Simulation summary

At the SevenNet-0 (machine-learned potential) level, CrB-type NbB (Cmcm, No. 63) (+0.5% [010] uniaxial strain) shows a lowest optical phonon at the zone centre (negative if imaginary) of 130.7 cm⁻¹.
According to r2SCAN, NbWMoNi (F-43m, No. 216) (remark: without LO-TO splitting) has a top optical phonon of 233 cm⁻¹.
According to PET-OMAD-S (machine-learned potential), ZrWC2 (P-6m2, No. 187) has a shear modulus (Hill average) of 160.8 GPa, a Young's modulus (Hill average) of 405.4 GPa, an elastic constant C11 of 507.9 GPa, an elastic constant C12 of 160.9 GPa, an elastic constant C13 of 165.5 GPa and an elastic constant C33 of 541.0 GPa.
According to revPBE+D3(BJ), LaAlGe (I41md) (+2.4% biaxial strain in the (001) plane) has a volume of 23.3 Å³ per atom. In experiments on unstrained LaAlGe (I41md), the volume is 23.23 Å³/atom (diffraction).
At the PBEsol level, Hf3TiB8 (P6/mmm, No. 191) shows a transverse speed of sound in a polycrystal of 5.114 km/s and an elastic Debye temperature of 790.2 K.
At the LDA level, CaAl2Si2-type BaMg2As2 shows a volume of 25.7 Å³ per atom.
At the MACE-MPA-0 (machine-learned potential) level, D022 VAl3 (I4/mmm, No. 139) (-1.6% [110] uniaxial strain) shows a lowest optical phonon at the zone centre (negative if imaginary) of 201.7 cm⁻¹.
According to r2SCAN, Hf2ZrTiN4 (I-4m2) (remark: without LO-TO splitting) has a top optical phonon of 550 cm⁻¹.
At the mBJ level, Cd3S2Se (I-4m2, No. 119) shows a theoretical band gap of 2.33 eV.
At the r2SCAN level, fluorite-type PtSn2 (+3% [111] uniaxial strain) shows a theoretical band gap of 0.00 eV.
At the PBEsol level, LaB6 (Pm-3m, No. 221) ((001) in-plane biaxial strain of -2.4%) shows a volume of 9.6 Å³ per atom. When unstrained LaB6 (Pm-3m) is measured, the volume is 10.26 Å³/atom (diffraction).
At the PBEsol level, Zr2Ir (I4/mcm, No. 140) shows a resistivity times mean free path, ρλ (along c) of 11.04 10⁻¹⁶ Ω m².
According to PBEsol on HSE06 bands + spin-orbit coupling, wurtzite ZnO (P63mc, No. 186) ((0001) in-plane biaxial strain of +2%) has an electron mobility at 300 K (mean over directions) of 299.6 cm²/(V s), an electron mobility at 300 K (in the strained plane, on average) of 332.9 cm²/(V s) and an electron mobility at 300 K (normal to the strained plane) of 232.8 cm²/(V s). As measured, unstrained ZnO (adamantine, P63mc) has an electron mobility of 200 cm²/(V s) (300 K, Hall mobility).
At the PBEsol level, chalcopyrite CuGaSe2 (I-42d, No. 122) shows a lattice constant a of 5.576 Å, a lattice constant c of 11.08 Å, a density of 5.614 g/cm³ and a mean distance to the nearest neighbour of 2.397 Å. In the lab, it shows a = 5.607, c = 10.99 Å and a density of 5.56 g/cm³ (chalcopyrite).
According to PET-MAD-S 1.6 (machine-learned potential), LiGa2Ge (Fm-3m, No. 225) (remark: doubtful: the cell is unstable against strain in DFT) has an elastic constant C11 of 29.17 GPa, an elastic constant C12 of 52.59 GPa and an elastic constant C44 of 11.70 GPa.
According to PBEsol, Li2CN2 (I4/mmm, No. 139) ((001) in-plane biaxial strain of +3%) has a volume of 12.1 Å³ per atom. As measured, unstrained Li2CN2 (I4/mmm) has a volume of 11.78 Å³/atom (diffraction).